Simulation summary

According to rMS-RPBEl, CaLiP in P63/mmc has an electron effective mass m* of 0.52 mₑ.
At the r2SCAN level, InGa4As4Bi in Imm2 shows a formation energy of -0.31 eV/atom.
At the rev-vdW-DF2 level, 2H-stannic sulfide in P-3m1 (remark: without LO-TO splitting) shows a highest phonon wavenumber at q = 0 (without LO–TO splitting) of 327 cm⁻¹. In the lab, SnS2 (P-3m1) shows a highest zone-centre phonon of 339 cm⁻¹ (single crystal, room-temperature far-infrared reflectivity).
At the r2SCAN level, Co5Al4Ge in P4/mmm (-0.5% uniaxial strain along [001]) shows a frequency of the lowest Γ-point optical mode (negative values denote imaginary frequencies) of 94.03 cm⁻¹.
At the PBEsol level, ordered ThSi0.75Ge0.25Se in C2/m shows a formation energy of -1.26 eV/atom.
According to PBEsol, BeCd6SeTe6 in R3m (remark: doubtful: the cell is unstable against strain in DFT) has an elastic stiffness coefficient c11 of -16.72 GPa, an elastic stiffness coefficient c12 of 110.7 GPa, an elastic stiffness coefficient c13 of 30.99 GPa, an elastic stiffness coefficient c33 of 78.80 GPa and an elastic stiffness coefficient c44 of 10.17 GPa.
At the r2SCAN level, CsPdBr3 in C2/m shows a volume of 37.5 Å³/atom.
At the SCAN+rVV10 level, Ba4Cl3FAt4 in I-42m shows an electron effective mass m* of 0.48 mₑ.
According to PBEsol, InGaAl4N3P3 in Cm (-3% uniaxial strain along [100]) has a strain energy of 6.850 meV atom⁻¹ and a longitudinal stress in uniaxial tension (+) or compression (−) of -4.562 GPa.
According to r2SCAN, ordered Mg0.25Cd0.75Se0.25Te0.75 in P3m1 (-1.5% uniaxial strain along [11-20]) has a strain energy of 0.925 meV atom⁻¹ and a longitudinal stress in uniaxial tension (+) or compression (−) of -0.599 GPa.
According to r2SCAN, HfRhNiCu in Pmmm (-1.6% biaxial strain in the (001) plane) has a lattice constant a of 3.539 angstrom, a cell parameter along the b axis of 3.824 angstrom, a c of 4.018 angstrom, a density ρ of 12.33 g cm⁻³, an average nearest-neighbor distance of 2.605 angstrom and a minimum first-shell coordination distance d_min of Cu of 2.605 angstrom.
According to PBEsol, InAgCu2Sn8 in I4/mmm has a frequency of the lowest Γ-point optical mode (negative values denote imaginary frequencies) of 30.53 cm⁻¹.
According to PBEsol, CuGa3Sb2Te2 in P-4m2 has a K0 of 53 GPa.
At the PBEsol level, La2AgGa3 in P3m1 shows a density ρ of 7.144 g cm⁻³, an average nearest-neighbor distance of 2.832 angstrom, a lattice constant a of 4.571 angstrom, a c of 7.643 angstrom and a mean radius of the first coordination shell around the gallium site of 3.009 angstrom.
According to r2SCAN+D3(BJ), yttrium orthoniobate in Cmcm has a static relative permittivity of 10.2.
At the PBEsol level, InAl2P3 in I-4m2 (+2% uniaxial strain along [001]) (remark: without LO-TO splitting) shows a highest phonon wavenumber at q = 0 (without LO–TO splitting) of 430 cm⁻¹.
According to PBEsol, Sr4ZnCdP2As2 in Pm has a hole effective mass mh* harmonically averaged over directions of 0.122 mₑ, a Voigt–Reuss–Hill shear modulus of 16.48 GPa, an isotropic Young's modulus in the Voigt–Reuss–Hill (VRH) scheme of 43.15 GPa, a frequency of the highest optical mode at Γ in the computed cell of 345.3 cm⁻¹, an isotropic Poisson ratio (VRH) of 0.309 and a longitudinal sound speed in the polycrystalline material of 3.675 km s⁻¹.
According to r2SCAN, SnSb3 in Pmm2 has a density of states within about 0.4 eV of the Fermi energy of 0.409 states/eV per atom.
At the HSE06 level, Ba6Se3TeS2 in C2/m (remark: without LO-TO splitting) shows a highest phonon wavenumber at q = 0 (without LO–TO splitting) of 181 cm⁻¹.
At the SevenNet-0 (machine-learned potential) level, CsCd2GaSe4 in I-42m shows a formation energy of -0.72 eV/atom.
According to HISS, Co2Al2Ge in P-3m1 has a density of states within about 0.2 eV of the Fermi energy of 0.394 states/eV per atom, a Voigt–Reuss–Hill shear modulus of 109.4 GPa, an isotropic Young's modulus in the Voigt–Reuss–Hill (VRH) scheme of 273.6 GPa, an elastic stiffness coefficient c11 of 330.2 GPa, an elastic stiffness coefficient c12 of 134.8 GPa and an elastic stiffness coefficient c13 of 95.20 GPa.
According to PET-OMat-S (machine-learned potential), ordered Mg0.5Zn0.5O in P-4m2 (-1% biaxial strain in the (001) plane) has a direction-averaged lattice contribution to the thermal conductivity at 300 K of 30.51 W/mK, a lattice thermal conductivity perpendicular to the c axis at 300 K of 35.00 W/mK, a c-axis component of the lattice thermal conductivity tensor at 300 K of 21.52 W/mK and a directionally averaged lattice thermal conductivity at 300 K without isotope scattering of 32.63 W/mK.
At the mBEEF level, Ti3MoGa2 in P4/mmm shows a volume of 15.7 Å³/atom.
According to LDA, α-plumbous oxide in P4/nmm (+1.6% uniaxial strain along [100]) has a strain energy of 0.172 meV atom⁻¹ and a longitudinal stress in uniaxial tension (+) or compression (−) of 0.178 GPa.